alpha-MnB2O4 was studied in derived from the RPA on the spins' coupling (on r²SCAN+U's orbitals), where its lead of the best antiparallel order over parallel spins by the RPA equals 6.1 meV per magnetic atom.
Within DFT (r2SCAN), NbCuSi [P4/nmm] is found to have a shear modulus of 108 GPa and a Young's modulus of 275 GPa.
monoclinic VNiO4 [C2/c, monoclinic] was studied in r²SCAN+U, where its energy of formation equals -1.70 eV per atom.
Within DFT (r2SCAN), NaCl-type YP is found to have a density of 4.34 g/cm³, a cohesive energy of 5.64 eV/atom and a states at Fermi level of 0.072 per eV per atom. In experiments on it, the density is 4.388 g/cm³ (X-ray) and the cohesive energy is 1051 kJ/mol (heats of formation).
Within DFT (r2SCAN), orthorhombic GaMgF5 [C2221, orthorhombic] is found to have a bulk modulus of 89 GPa.
BaSrNBr [R-3m] was studied in AFQMC on cohesion (against r²SCAN+rVV10), where its correction by AFQMC to the cohesive energy equals -0.21 eV per atom.
Within DFT (r2SCAN), rhombohedral Mn3C2 [R-3c, rhombohedral] is found to have a volume of 9.5 Å³ per atom.
tetragonal Ba4RbSb3O [I4/mcm, tetragonal] was studied in hybrid DFT (HSE06), where its calculated least direct gap equals 1.66 eV.
tetragonal Sn2Al4CoGd2 [I4/mmm, tetragonal] was studied in r²SCAN+DMFT at 600 K with a fixed double counting, paramagnetic, where its paramagnet's gap by DMFT equals 0.0 eV, its mass enhancement by DMFT equals 1.00, its electronic heat capacity coefficient γ by DMFT, per formula unit equals 4.3 mJ/(mol K²), its largest instantaneous local moment along one axis by DMFT equals 1.29 μB and its paramagnet's largest lasting local moment along one axis by DMFT equals 0.00 μB.
Within DFT (r2SCAN), Mg3SbN [Pm-3m] is found to have a calculated band gap of 1.22 eV. Measurements on Mg3SbN (Pm-3m) find a smallest direct gap of 1.3 eV (film, 295 K, optical absorption onset).
Within DFT (r2SCAN), a (0 0 1)-oriented monoclinic Bi2TlF7 surface [P21/c, monoclinic] (remark: perhaps lowered by a distortion) is found to have a surface energy of 0.22 J/m².
Within the RPA on formation and cohesion (on r²SCAN's orbitals), monoclinic In2HgTe2 [P21/m, monoclinic] (remark: from fcc In) is found to have a formation energy by the RPA of -0.22 eV per atom.
The (100) surface of P4Se5 [Pna21] was studied in r²SCAN+D4, where its ionization potential equals 5.87 eV.
rhombohedral ordered Hg0.2Cd0.8S [R3m, rhombohedral] was studied in r²SCAN+rVV10, where its volume equals 25.1 Å³ per atom.
Within r²SCAN+rVV10, rhombohedral Ag3K2RbP2 [R-3m, rhombohedral] is found to have a net moment of 0.00 μB per atom.
Within hybrid DFT (HSE06), rhombohedral Sn3MnNa2O8 [R3m, rhombohedral] is found to have a calculated least direct gap of 2.52 eV, a density of 4.90 g/cm³ and an energy above competing phases of 34 meV/atom.
hexagonal ZnKP [P63/mmc, hexagonal] was studied in LAK, where its net moment equals 0.00 μB per atom.
a (1 0 0)-oriented tetragonal ordered InSb0.5As0.5 surface [P-4m2, tetragonal] was studied in r²SCAN+rVV10, where its surface energy equals 0.59 J/m².
Within r²SCAN+U, Al4V2O9 [P-3c1] is found to have a net moment of 0.00 μB per atom.
Within DFT (r2SCAN), rhombohedral GaCo8Mn4Si3 [R-3m, rhombohedral] is found to have an energy of formation of -0.43 eV per atom.
tetragonal CoFe4Si [P4/mmm, tetragonal] was studied in DFT (r2SCAN), where its energy of formation equals -0.16 eV per atom.
Within DFT (r2SCAN), A15 PtTi3 (remark: the magnetic order is undecided) is found to have a largest atomic moment of 0.42 μB, a magnetisation of 0.09 T, a size of the spin polarisation at Fermi level of 3 % and a lead of parallel spins over the best other order of -8.4 meV per magnetic atom.
Ba3Sn2O7 [I4/mmm] (reaction: release_O2) was studied in the RPA on a reaction (on r²SCAN's orbitals), where its energy to give off O2 by the RPA equals 6.72 eV per molecule.
Within r²SCAN+rVV10, tetragonal FeBeTe2 [P-4m2, tetragonal] is found to have a calculated band gap of 0.65 eV.